hybrid DFT (HSE06) gives LiCuIn2Se4 (space group I-4) a calculated band gap of 1.4 eV. In the lab, LiCuIn2Se4 (alloy, I-42d) shows a band gap of 1.5 eV.